Simulation summary

Within DFT-PBEsol, trigonal SrInGeH [P3m1, no. 156] is found to have a calculated band gap of 0.5 eV. A freestanding sheet of monoclinic ScSbSe3 [P2_1/m, no. 11] (2 layers thick) was studied in vdW-DF-cx, where its calculated band gap equals 0.7 eV. The (100) surface of CdHg4Se2Te3 [I-4m2] (9.0 Å film) was studied in HSEsol, where its calculated band gap equals 1.2 eV. The (10-10) surface plane of hexagonal MgCu3Zn2 intermetallic [P6_3/mmc, no. 194] (d_slab = 7.2 Å) was studied in DFT-HSE06, where its calculated band gap equals 0.0 eV. The (100) surface of La3AlO [Cmcm] (3.8 Å film) was studied in DFT-HSE06, where its calculated band gap equals 0.0 eV. As measured, YRuO3 (Pnma) has a band gap of 0.07 eV (temperature dependence of resistivity). Within DFT-HSE06, orthorhombic YRuO3 (yttrium ruthenium oxide) [Pnma, no. 62] (remark: doubtful) is found to have a calculated band gap of 1.2 eV. The (11-20) surface plane of trigonal PtCu2Al2 intermetallic [P3m1, no. 156] (d_slab = 8.1 Å) was studied in DFT-HSE06, where its calculated band gap equals 0.0 eV. Within DFT-HSE06, tetragonal PtNi2 intermetallic [I4_1/amd, no. 141] is found to have a calculated band gap of 0.0 eV.